Computed values

Calculations on SrTiO3 (space group R-3) with DFT-PBEsol (remark: without LO-TO splitting) yield a highest optical phonon frequency at Γ of 689 1/cm. In the lab, SrTiO3 (cubic perovskite, Pm-3m) shows a highest zone-centre phonon of 544 cm⁻¹ (single crystal, 300 K, infrared ellipsometry).
With DFT-r2SCAN, we obtain for α-cristobalite SiO2 (space group P41212) (remark: without LO-TO splitting) a highest optical phonon frequency at Γ of 1199 1/cm. When SiO2 (P41212) is measured, the highest zone-centre phonon is 1196 cm⁻¹ (powder, infrared spectroscopy).
Calculations on Ni3O8 (space group R-3) with DFT-r2SCAN (remark: not the ground state; without LO-TO splitting) yield a highest optical phonon frequency at Γ of 934 1/cm.
With optB88-vdW, we obtain for zinc-blende BP (uniaxial [001] strain of -1.6%) (remark: without LO-TO splitting) a highest optical phonon frequency at Γ of 815 1/cm. As measured, unstrained BP (zinc blende, F-43m) has a highest zone-centre phonon of 794 cm⁻¹ (300 K, Raman scattering).
With DFT-PBEsol, we obtain for VCrIr<sub>3</sub>Mn<sub>3</sub> (space group P-6m2) (uniaxial [11-20] strain of -1%) (remark: without LO-TO splitting) a highest optical phonon frequency at Γ of 296 1/cm.
With DFT-r2SCAN, we obtain for BaIn<sub>2</sub>Ga<sub>2</sub> (space group I4/mmm) ((110) plane strained biaxially by +1.2%) (remark: without LO-TO splitting) a highest optical phonon frequency at Γ of 199 1/cm.
With MACE-MPA-0 (machine-learned potential), we obtain for Sc2ZrS4 (space group Cmmm) (remark: without LO-TO splitting) a highest optical phonon frequency at Γ of 320 1/cm.
With DFT-PBEsol, we obtain for ordered Mg<sub>0.8</sub>Zn<sub>0.2</sub>S<sub>0.2</sub>Se<sub>0.2</sub>Te<sub>0.6</sub> (space group Cm) (remark: without LO-TO splitting) a highest optical phonon frequency at Γ of 337 1/cm.